Formula & Space group & System & Functional & Remark & V/N [Å^3/atom] & lab value \\
\hline
TaNbMn₂Ni₄ & P4/mmm, no. 123 & -0.5% uniaxial deformation along [001] & PBEsol & - & 12.2 & - \\
zincblende indium antimonide & - & -1.6% isotropic strain within the (110) plane & PBEsol & - & 33.6 & unstrained InSb (F-43m): volume 34.12 Å³/atom (diffraction) \\
CO2 & R-3c & at 1 GPa & r2SCAN+rVV10 & - & 12.5 & CO2 (Pa-3) at ambient pressure: volume 14.82 Å³/atom (150 K, diffraction) \\
BiSbSe₄ & P1̄, no. 2 & - & rev-vdW-DF2 & - & 28.7 & - \\
Pt₂Ga & P6₃/mmc, no. 194 & - & HSE06 & - & 15.0 & Pt2Ga (Pmma): volume 14.74 Å³/atom (diffraction) \\
PuRu & Pm3̄m, no. 221 & +1.6% uniaxial deformation along [110] & r²SCAN & doubtful & 19.7 & unstrained PuRu (Pm-3m): volume 19.03 Å³/atom (diffraction) \\
KScRu₂O₆ & P4/mmm, no. 123 & at 6 gigapascals & r²SCAN & - & 11.2 & - \\
Pd₃Se₄ & C2/m, no. 12 & - & r²SCAN & - & 19.7 & - \\
simple cubic barium bismuthate & - & at 2 gigapascals & WC & - & 16.6 & BaBiO3 (C2/m) at ambient pressure: volume 16.42 Å³/atom (diffraction) \\
Y₂Cu₂Al & Cmmm, no. 65 & - & r²SCAN & - & 20.2 & - \\
AgAl₃As₂Se₂ & P4̄m2, no. 115 & - & r²SCAN & - & 23.8 & - \\
β-BaCu₂S₂ & - & - & PBEsol & - & 18.3 & BaCu2S2 (Pnma): volume 19.51 Å³/atom (diffraction) \\
platinum(II) sulfide & P4₂/mmc, no. 131 & - & rSCAN & - & 18.7 & volume 18.36 Å³/atom (diffraction) \\
SrMnZn₃ & Pm3̄m, no. 221 & - & HSE06 & not the ground state & 24.8 & - \\
divanadium carbide & P3̄m1, no. 164 & - & PET-MAD-S 1.6 (machine-learned potential) & - & 10.7 & V2C (Pbcn): volume 10.99 Å³/atom (diffraction) \\
Pb₂Hg₂SSe₃ & R3m, no. 160 & - & r²SCAN & - & 32.9 & - \\
CsBe₄As₃ & P4/mmm, no. 123 & - & PBEsol & - & 18.3 & - \\
WC-type NbN & P-6m2 & at 1.5 GPa & PBEsol & - & 10.6 & NbN (P-6m2) at ambient pressure: volume 10.44 Å³/atom (diffraction) \\
Ba₂CdF₆ & I4/mmm, no. 139 & - & PBEsol & - & 16.5 & - \\
BaCu₂Si & P6₃/mmc, no. 194 & - & r²SCAN & - & 21.2 & - \\
TiPtRu₂Si₄ & Pm, no. 6 & - & MACE-MPA-0 (machine-learned potential) & - & 14.5 & - \\
MnFe₂Zn & P4/mmm, no. 123 & - & SevenNet-0 (machine-learned potential) & - & 11.7 & - \\
CH₄N₂Te & Pnma, no. 62 & - & HSE06+D3 & - & 14.1 & - \\
BaAl₂TiO₆ & R3̄, no. 148 & - & vdW-DF2 & - & 14.5 & - \\
AuAgPd2In & R3m & - & r²SCAN & - & 17.4 & - \\
Hf3W2C2N3 & R3m & - & PBEsol & - & 11.1 & - \\
Sc4ZrS & C2/c & at 2 GPa & PBEsol & - & 21.4 & - \\
LaFCl₂ & R3m, no. 160 & +1.5% uniaxial deformation along [11̄00] & PET-MAD-S 1.6+D3(BJ) (machine-learned potential) & - & 23.3 & - \\
C₂₆H₂₆S₂ & P1̄, no. 2 & - & HSE06+D3(BJ) & doubtful: the cell isn't fully relaxed & 9.2 & volume 9.44 Å³/atom (120 K, diffraction) \\
FeMn & Pm-3m & - & r²SCAN & - & 11.8 & - \\
CuZn₄O₅ & Immm, no. 71 & - & PBEsol & - & 9.6 & - \\
Ti₆SnBi₂ & P6̄2m, no. 189 & - & AM05 & - & 19.3 & - \\